Computed values

At the HSE06 level, monoclinic Ca₂Zr₇O₁₆ (space group C2/m, no. 12) shows a calculated smallest direct band-gap energy Eg,dir of 5.11 eV and a calculated electronic band gap Eg with SOC included of 5.11 eV.
At the r2SCAN0 level, Y2ZrO5 (space group Cmcm) shows a calculated smallest direct band-gap energy Eg,dir of 6.92 eV and a theoretical density of 4.69 g/cc.
According to HSE06, orthorhombic MnScGaS₄ (space group Pnma, no. 62) has a calculated smallest direct band-gap energy Eg,dir of 2.26 eV.
At the HSE06 level, rhombohedral KIn₃S₅ (space group R32, no. 155) shows a calculated smallest direct band-gap energy Eg,dir of 2.83 eV.
At the HSE06 level, monoclinic KHg₂NbMo₂Te₂Se₄ (space group Cm, no. 8) shows a calculated smallest direct band-gap energy Eg,dir of 0.89 eV.
At the HSE06 level, monoclinic CuMoO₄ (copper(II) molybdate) (space group Cm, no. 8) shows a calculated smallest direct band-gap energy Eg,dir of 3.30 eV.
At the r2SCAN+rVV10 level, zinc-blende AlP (space group F-43m) shows a calculated smallest direct band-gap energy Eg,dir of 3.92 eV. When AlP (F-43m) is measured, the smallest direct gap is 3.62 eV.
At the r²SCAN level, tetragonal SrLa₂Be₂P₄ON₁₀ (space group P4bm, no. 100) shows a calculated smallest direct band-gap energy Eg,dir of 3.68 eV.
At the HSE06 level, Ag3AsSe4 (space group Pmn21) shows a calculated smallest direct band-gap energy Eg,dir of 0.96 eV.
At the HSE06 level, cubic TaPtAl (space group F4̄3m, no. 216) shows a calculated smallest direct band-gap energy Eg,dir of 1.20 eV, a theoretical density of 12.25 g/cc and a decomposition energy ΔEd (compound minus competing phases) of 33 meV per atom.
At the HSE06 level, tetragonal MgCd₅As₄ (space group I4₁/a, no. 88) shows a calculated smallest direct band-gap energy Eg,dir of 0.44 eV.
According to r2SCANh, Hf2(CN2)F6 (space group Cmmm) has a calculated smallest direct band-gap energy Eg,dir of 4.51 eV, a calculated electronic band gap Eg with SOC included of 4.49 eV, a theoretical density of 4.64 g/cc and a decomposition energy ΔEd (compound minus competing phases) of 37 meV per atom.
At the HSE06 level, rhombohedral SnSi₄ (space group R3̄m, no. 166) shows a calculated smallest direct band-gap energy Eg,dir of 0.74 eV.
At the HSE06 level, hexagonal MoO₃ (molybdic oxide) (space group P6̄2m, no. 189) shows a calculated smallest direct band-gap energy Eg,dir of 3.64 eV. In the lab, MoO3 (orthorhombic alpha-MoO3, Pnma) shows a smallest direct gap of 3.2 eV (nanostructure, diffuse reflectance spectroscopy).
At the HSE06 level, TiO2 (space group Pbcn) shows a calculated smallest direct band-gap energy Eg,dir of 3.90 eV, a theoretical density of 4.34 g/cc and a decomposition energy ΔEd (compound minus competing phases) of 36 meV per atom. As measured, TiO2 (anatase, I41/amd) has a smallest direct gap of 3.98 eV (experiment quoted from earlier work). As measured, TiO2 (rutile, P42/mnm) has a density of 4.24 g/cm³.
According to r2SCANh, triclinic HgTi₂O₅ (space group P1̄, no. 2) has a calculated smallest direct band-gap energy Eg,dir of 4.51 eV and a theoretical density of 4.09 g/cc.
According to r²SCAN, tetragonal Cs₃AgMgSe₂I₂ (space group I4̄m2, no. 119) has a calculated smallest direct band-gap energy Eg,dir of 2.38 eV and a calculated electronic band gap Eg with SOC included of 2.32 eV.
According to r²SCAN, NaLi4F5 (space group Cmc21) has a calculated smallest direct band-gap energy Eg,dir of 7.69 eV.
At the r²SCAN level, KAgSnS3 (space group Pc) shows a calculated smallest direct band-gap energy Eg,dir of 1.40 eV.
According to HSE06, Sc2Si2O7 (space group P43212) has a calculated smallest direct band-gap energy Eg,dir of 6.61 eV.
According to HSE06, hexagonal YTa₃O₆ (space group P6₃22, no. 182) has a calculated smallest direct band-gap energy Eg,dir of 2.45 eV and a calculated electronic band gap Eg with SOC included of 2.24 eV.
According to HSE06, 3R-copper indium oxide has a calculated smallest direct band-gap energy Eg,dir of 2.68 eV and a calculated electronic band gap Eg with SOC included of 1.72 eV.
At the HSE06 level, rhombohedral TlBiHf₂(BO₃)₄ (space group R3̄, no. 148) shows a calculated smallest direct band-gap energy Eg,dir of 4.95 eV and a calculated electronic band gap Eg with SOC included of 3.93 eV.
At the HSE06 level, orthorhombic MgTe₂ (magnesium ditelluride) (space group Pbca, no. 61) shows a calculated smallest direct band-gap energy Eg,dir of 1.63 eV.
According to HSE06, orthorhombic NaYSnTe₃ (space group Imm2, no. 44) has a calculated smallest direct band-gap energy Eg,dir of 1.71 eV.
According to HSE06, Mg2CdS3 (space group Cmc21) has a calculated smallest direct band-gap energy Eg,dir of 3.71 eV.
According to HSE06, cubic BeIn₂S₄ (space group Fd3̄m, no. 227) has a calculated smallest direct band-gap energy Eg,dir of 2.28 eV.
At the HSE06 level, monoclinic LuBi₃O₆ (space group Pc, no. 7) shows a calculated smallest direct band-gap energy Eg,dir of 3.81 eV.
At the r2SCANh level, orthorhombic YWN₃ (space group Pna2₁, no. 33) shows a calculated smallest direct band-gap energy Eg,dir of 2.30 eV, a calculated electronic band gap Eg with SOC included of 2.13 eV, a theoretical density of 8.73 g/cc and a decomposition energy ΔEd (compound minus competing phases) of 38 meV per atom.
According to HSE06, tetragonal CdBeTe₂ (space group I4̄2d, no. 122) has a calculated smallest direct band-gap energy Eg,dir of 2.73 eV.
According to HSE06, monoclinic HfP₂O₆ (space group P2₁, no. 4) has a calculated smallest direct band-gap energy Eg,dir of 6.58 eV and a calculated electronic band gap Eg with SOC included of 6.44 eV.
At the HSE06 level, LiMg3HgAuAl2O8 (space group P2/m) shows a calculated smallest direct band-gap energy Eg,dir of 1.73 eV and a calculated electronic band gap Eg with SOC included of 1.49 eV.